First-principles data

NiCo2Se4 [Fd-3m], -1% isotropic strain within the (001) plane; DFT (PBEsol); volume: 16 Å³/atom
B2NAs [Cmm2]; PBE+D3(BJ); ΔEf: 0.1 eV/atom
LiBiF4 [R-3m]; r²SCAN+D3(BJ); calculated lowest direct bandgap: 4.751 eV
MgCu3S4 [P4mm]; DFT (PBE); electronic DOS in a window of about ±0.2 eV centered on the Fermi energy: 0.310 states/eV per atom
Mn5FeSn2 [Amm2], at 5 GPa; MACE-MPA-0 (machine-learned potential); volume: 13 Å³/atom
LiNaO [P4/nmm], -1.6% isotropic strain within the (001) plane; MACE-MPA-0+D3(BJ) (machine-learned potential); volume: 10 Å³/atom
Cd3SeTe2 [P-3m1]; MS2; electronic DOS in a window of about ±0.2 eV centered on the Fermi energy: 0.347 states/eV per atom
YFe2CoH6 [Amm2]; DFT (PBEsol) (remark: doubtful: it includes the strain energy of another functional's geometry); ΔEf: -0.2 eV/atom
ScInO2Se [P2/m], at p = 5 GPa; DFT (PBEsol); lattice constant a: 4.145 angstrom; lattice parameter b: 3.350 angstrom; lattice parameter c: 6.002 angstrom; density: 5.698 g/cm^3; mean nearest-neighbor separation: 2.146 angstrom; shortest Sc–X distance (X in the first shell): 1.976 angstrom
HfTeSe [P3m1]; DFT-LDA; electronic DOS in a window of about ±0.2 eV centered on the Fermi energy: 0.250 states/eV per atom; ⟨vF⟩: 4.691 10⁵ m/s
ZrTiS4 [P4/nbm]; DFT (PBE); volume: 20 Å³/atom
Al3AsSb2 [P3m1]; DFT (PBEsol); ΔEf: -0.2 eV/atom
HfTaO4 [P4/mmm]; SevenNet-0 (machine-learned potential); volume: 11 Å³/atom
SnCl4 [P2/c]; PBE0@PBE; calculated lowest direct bandgap: 4.369 eV
ReMoO6 [P4/nmm], -4.5% (001) biaxial strain, out-of-plane dimension fixed; r2SCAN meta-GGA (remark: doubtful); E(ε) − E(0): 104.6 meV per atom
CoAgCu6 [P4/mmm]; DFT (PBE); ΔEf: 0.1 eV/atom
Hf2VN3 [P-3m1], +2.4% isotropic strain within the (11-20) plane; r2SCAN meta-GGA (remark: doubtful); longest V–X distance (X = first-shell neighbor): 2.426 angstrom
Fe4Ni [R-3m]; DFT (PBEsol); electronic DOS in a window of about ±0.2 eV centered on the Fermi energy: 1.046 states/eV per atom; spin polarization ratio near the Fermi energy: -61.80 %; maximum atom-resolved spin moment: 2.638 Bohr magnetons
CoFe [P4/mmm], lattice fixed to that of CoPt; AM05; electronic DOS in a window of about ±0.2 eV centered on the Fermi energy: 1.288 states/eV per atom; ⟨vF⟩: 2.918 10⁵ m/s; spin polarization ratio near the Fermi energy: -75.30 %; maximum atom-resolved spin moment: 2.741 Bohr magnetons; vs experiment: unstrained CoFe (CuZn type, Pm-3m): ordered moment 3 μB (for Fe, ordered state)
alpha-LiAlO2 [R-3m], +2.4% isotropic strain within the (0001) plane; rigid-ion Morse (force field); E(ε) − E(0): 14.05 meV per atom; average in-plane stress (tensile positive): 11.34 GPa
CuSe2NbO7 [Cmcm]; r²SCAN+D3(BJ); density: 4.895 g/cm^3; mean nearest-neighbor separation: 1.800 angstrom; lattice constant a: 10.82 angstrom; lattice parameter b: 7.437 angstrom; lattice parameter c: 7.186 angstrom; ⟨dNN⟩ (Cu site, 4-fold coordination): 2.236 angstrom
MnCl2 [C2/m], -3% isotropic strain within the (001) plane; LDA+U; net spin moment: 0.0 μ_B/atom
Ag [Fm-3m]; WC; volume: 17 Å³/atom; vs experiment: volume 16.87 Å³/atom (diffraction)
In3PAs2 [I-4m2]; PET-MAD-S 1.6 (machine-learned potential); volume: 27 Å³/atom